First-principles data

Crystal  Space group  Case  Theory  Result  lab value
TiRe12Mn4Ru12  I-43m, #217  -  PBE  a 9.505 Å  -
MoReS4  -  2D form  PBE  a 3.143 Å; unit cell dimension b 5.562 Å; mean distance to the closest neighbouring atom 2.397 Å; thickness between the outermost atoms 3.267 Å; shortest Re–neighbor distance in the first coordination shell 2.382 Å; distance from Re to its farthest first-shell neighbor 2.415 Å  -
rutile-type calcium chloride  -  -  r²SCAN  a 6.406 Å; unit-cell parameter c 4.170 Å; density 2.154 g/cm^3; mean distance to the closest neighbouring atom 2.744 Å  CaCl2 (C35, Pnnm): density 2.152 g/cm³
PbGe2SnTe5  P3m1, #156  +1% biaxial strain in the (0001) plane  rev-vdW-DF2  a 4.317 Å; unit-cell parameter c 16.98 Å; density 6.719 g/cm^3; mean distance to the closest neighbouring atom 2.978 Å; shortest Pb–neighbor distance in the first coordination shell 3.047 Å; distance from Pb to its farthest first-shell neighbor 3.047 Å  -
Dy3FeGaSe7  P63  -  PBE  a 10.04 Å; unit-cell parameter c 6.462 Å  a = 9.996, c = 6.398 Å (293 K, X-ray diffraction)
Hf2N2S  P-3m1, #164  -  PBE  a 3.588 Å; unit-cell parameter c 6.426 Å; density 9.668 g/cm^3; mean distance to the closest neighbouring atom 2.257 Å  -
Tm6Mn6As17  I-43m, #217  -  PBE  a 10.56 Å  -
NaMnP2O7  P-1, #2  -  PBE+U  a 6.364 Å; unit cell dimension b 6.783 Å; unit-cell parameter c 6.800 Å  -